Computed values

compound	space group	case	functional	remark	result	experimental value
KS	P$\bar{6}$2m	-	HSE	-	calculated band gap 2.56 eV	-
Hf$_5$Ni$_4$TiZn$_2$	I4/mmm	-	r²SCAN	-	average volume per atom 16.0 Å³/atom	-
Ga$_2$Ir$_4$MgNi	P4/mmm	neutral gallium vacancy (site 2 of 2), 32-atom simulation cell	GGA-PBEsol	-	electronic DOS in a window of about ±0.4 eV centered on the Fermi energy 0.716 states/eV per atom; spin polarization near E$_F$ 0.98 %; total spin magnetic moment of the cell 4.37 Bohr magnetons; largest local magnetic moment (spin contribution) 0.583 Bohr magnetons	-
gamma-CsI$_3$Pb	Pnma	-	r²SCAN+D3(BJ)	doubtful: it includes the strain energy of another functional's geometry	E$_f$ -1.44 eV atom⁻¹	formation enthalpy -538.9 kJ/mol (solution calorimetry in DMSO)
MnPRb	P4/nmm	-	HSE	doubtful: the result may owe much to the strain of another method's geometry	largest local magnetic moment (spin contribution) 3.383 Bohr magnetons	ordered moment 3.87 μB (powder, for Mn, 12.5 K, neutron diffraction)
(110)-oriented MnN$_3$Zn$_2$ surface	Cmc2$_1$	9.4 Å thick film	HSE	not the ground state; doubtful: it includes the strain energy of another functional's geometry	γ$_{surf}$ 1.42 J/m²	-
BaMnP2S8	P-3	-	PBEsol+DMFT	-	largest paramagnetic-state d-shell local moment at long times 3.288 Bohr magnetons; instantaneous d-shell moment (maximum over sites) 3.508 Bohr magnetons	-
AsAuLa	P6$_3$/mmc	silicon dopant on an arsenic site, substitution level 1/8	MACE-MPA-0 (machine-learned potential)	-	energy of substitution -0.15 eV	-
Ca5Mg4Y	P4/mmm	(110) surface, 10.9 Å film	PET-OMat-S (machine-learned potential)	-	γ$_{surf}$ 0.49 J/m²	-
ceria (CeO$_2$)	-	(111) facet, 15.6 Å thick film	GGA-PBEsol	-	conduction band minimum below the vacuum level 4.38 eV	CeO2 (Fm-3m): electron affinity 4 eV (from conduction band minimum versus vacuum)
Fe4Co4PtNi	Amm2	(010) surface, 7.2 Å film	GGA-PBEsol	-	average nearest-neighbor distance 2.435 Å; geometric slab thickness excluding atomic radii 5.565 Å; shortest interatomic distance d$_{min}$ 2.389 Å	-
Y3ScAg2	P4/mmm	(101) surface, 10.2 Å film	r²SCAN	-	γ$_{surf}$ 1.19 J/m²	-